Calculated properties

Within PBE0, mercuric sulfide (R3m, No. 160) is found to have a calculated smallest direct gap of 0.964 eV. Experimentally, HgS (α (cinnabar, hexagonal), P3121) has a band gap of 2.0 eV. Rb5AuO2Se (P4/mmm, No. 123) was studied in DFT-r2SCAN, where its K_0 equals 24 GPa. HfH2S2 (C2/m, No. 12) was studied in r2SCAN+D3(BJ) (remark: doubtful), where its conduction-band effective mass equals 0.60 m_e. SrHg2InBi (C2/m) (-1% biaxial strain in the (010) plane) was studied in vdW-DF, where its atomic volume equals 31.5 Å³/atom. Within DFT (LDA), Sc2BiS (R-3m, No. 166) is found to have a calculated E_g of 0.00 eV. CoNiPt6 (I4/mmm, No. 139) was studied in v2-sregTM, where its calculated E_g equals 0.00 eV. Cu3AgZn2Si2Te8 (C2, No. 5) (+1% isotropic strain within the (010) plane) was studied in DFT-r2SCAN, where its atomic volume equals 27.6 Å³/atom. Within DFT-PBEsol, Sn7S6Se (R-3) (+1.5% biaxial strain in the (11-20) plane) is found to have a total energy per atom referenced to zero strain of 3.136 meV/atom and a direction-averaged in-plane stress σ_ip (positive for tension) of 1.407 GPa. RbRaF6 (P3, No. 143) was studied in r2SCAN+SOC (remark: doubtful: the cells may differ in a second way, such as a distortion that only some of them made, so their differences needn't come from the stated change), where its density of states within about 0.4 eV of the Fermi energy equals 0.394 states/eV per atom. Within DFT-r2SCAN, strontium nitride chloride (Fd-3m, No. 227) (remark: doubtful) is found to have a hole effective mass (harmonic mean over directions) of 2.076 m_e. Within DFT (LDA), rock-salt InN (Fm-3m) is found to have an atomic volume of 12.2 Å³/atom. As measured, InN (P63mc) has a volume of 15.39 Å³/atom (diffraction). In2Ag2Sn3 (I4/mmm, No. 139) was studied in DFT (LDA), where its density of states within about 0.2 eV of the Fermi energy equals 0.419 states/eV per atom.